According to PBE, a neutral Hf-on-Sn antisite defect (HfSn) (site 1 of 2) in orthorhombic Sn₂HfGeO₈ (space group No. 44) (36-atom host supercell, chemical potentials taken from the elemental phases) has an E_f of -5.83 eV.
According to PBE, substitutional Zn on the Li site (ZnLi) in monoclinic sodium lithium aluminum oxide (NaLiAl₂O₄) (space group No. 7) (1 out of 4) has a ΔE_sub of 3.54 eV.
According to r²SCAN+rVV10, a neutral vacancy on the Te sublattice (VTe) (site 1 of 4) in monoclinic MoW₃Se₄Te₄ (space group No. 6) (24-atom host supercell) has an average outward relaxation of the first-neighbor shell around the defect of -0.055 Å and a maximum atomic displacement in the host lattice of 0.131 Å.
According to LDA, substitutional B on the C site (BC) (site 1 of 2) in 4H-carborundum (space group No. 186) (1 out of 16) has a ΔE_sub of 2.10 eV.
At the PBE level, monoclinic hafnium zirconate(010) (space group No. 11) (thickness t = 7.1 Å) (remark: doubtful: it includes the strain energy of another functional's geometry) shows a γ_surf of 0.93 J/m².
At the PBEsol level, substitutional Al on the Si site (AlSi) (4-fold site) in monoclinic MnSi₂O₅ (space group No. 15) (1 out of 8) shows a total magnetic moment per cell of 19 μ_B and a maximum atom-resolved spin moment of 3.889 μ_B.
At the PBE level, hexagonal titanium monosulphide (space group No. 187) shows an average Fermi velocity of 2.254 10⁵ m/s.
At the HSE06 level, trigonal GaInPSb(112̄0) (space group No. 156) (thickness t = 8.4 Å) shows a calculated direct gap E_g,dir of 1.941 eV.
According to PW91, substitutional Zn on the Cu site (ZnCu) in delafossite copper aluminum dioxide (space group No. 166) (1 out of 7) (remark: doubtful: it includes the strain energy of another functional's geometry) has a ΔE_sub of 0.60 eV.
According to HSE06@PBE, a (0001) film of silicon(IV) oxide (approximately 13 Å thick) has an IP of 9.76 eV.
According to PBE+D3, hexagonal germanium(IV) oxide has a volume per atom of 13.6 Å^3/atom. In experiments on it, the volume is 13.53 Å³/atom (diffraction).
According to PBE, a (001) slab of monoclinic iridium cobalt germanide (IrCoGe₂) (space group No. 4) (thickness t = 14.4 Å) (remark: doubtful: it includes the strain energy of another functional's geometry) has a γ_surf of 1.05 J/m².